DFT results

Ti2W3Ni (space group C2) (P = 6 GPa) was studied in r²SCAN, where its mean atomic volume equals 15 A^3/atom.
MgPbSSe (space group R3m) was studied in PET-OMat-S (machine-learned potential), where its mean atomic volume equals 24 A^3/atom.
Ca2Cu (space group Pnma) was studied in PET-OMat-S (machine-learned potential), where its mean atomic volume equals 29 A^3/atom.
RuNi2Al3 (space group P-3m1) (+1.5% biaxial strain in the (11-20) plane) was studied in HSEsol, where its mean atomic volume equals 12 A^3/atom.
When SrCO3 (Pnma) is measured, the volume is 12.84 Å³/atom (diffraction). Within GGA-PBEsol, post-aragonite SrCO3 (space group Pmmn) is found to have a mean atomic volume of 11 A^3/atom.
CaRuC (space group P4/nmm) (at 3 GPa) was studied in HSE06, where its mean atomic volume equals 18 A^3/atom.
Within PET-OMat-S (machine-learned potential), Sc3CoAg2 (space group P4/mmm) is found to have a mean atomic volume of 19 A^3/atom.
Within GGA-PBEsol, Mg2AuInS4 (space group I-42m) (biaxially strained by +2% in the (001) plane) is found to have a mean atomic volume of 23 A^3/atom.
IrCuZnGa (space group I-4m2) was studied in GGA-PBEsol, where its mean atomic volume equals 13 A^3/atom.
Within PET-OMat-S (machine-learned potential), WMn2InB4 (space group Pmmm) is found to have a mean atomic volume of 10 A^3/atom.
ordered MgSn0.5Si0.5N2 (space group I-42m) (P = 3 GPa) was studied in GGA-PBEsol, where its mean atomic volume equals 12 A^3/atom.
ordered Ge0.2Si0.8C (space group Cm) was studied in GFN1-xTB (tight binding), where its mean atomic volume equals 11 A^3/atom.
NbCo6Ti5 (space group Cmmm) (P = 8 GPa) was studied in SevenNet-0 (machine-learned potential), where its mean atomic volume equals 13 A^3/atom.
Zr2FeSi2 (space group C2/m) (-1.5% uniaxial strain along [001]) was studied in PET-OMat-S (machine-learned potential), where its mean atomic volume equals 16 A^3/atom.
Within GGA-PBEsol, Nb3W2 (space group I4/mmm) is found to have a mean atomic volume of 17 A^3/atom.
Ti5Pb3 (space group P63/mcm) (+1.2% uniaxial strain along [0001]) was studied in r²SCAN, where its mean atomic volume equals 20 A^3/atom.
Measurements on SiO2 (P3221) find a volume of 12.54 Å³/atom (diffraction). SiO2 (space group P6_322) was studied in HSE06, where its mean atomic volume equals 16 A^3/atom.
Within MACE-MPA-0 (machine-learned potential), Mg2Sc6O (space group Fm-3m) is found to have a mean atomic volume of 21 A^3/atom.
When In2S3 (R-3c) is measured, the volume is 21.83 Å³/atom (diffraction). In2S3 (space group R-3c) was studied in r²SCAN, where its mean atomic volume equals 22 A^3/atom.
Within GGA-PBEsol, Hf6Bi2As (space group P-62m) is found to have a mean atomic volume of 21 A^3/atom.
Within LDA, double perovskite Ba2CdWO6 (P = 12 GPa) is found to have a mean atomic volume of 13 A^3/atom.
In2Ga5P5Sb2 (space group R3m) (at 1 GPa) was studied in PET-OMAD-S (machine-learned potential), where its mean atomic volume equals 24 A^3/atom.
Within GGA-PBEsol, Ta3Ru4Zn (space group R-3m) is found to have a mean atomic volume of 15 A^3/atom.
MgZn3C4N8 (space group R-3m) was studied in PET-MAD-S 1.6 (machine-learned potential), where its mean atomic volume equals 11 A^3/atom.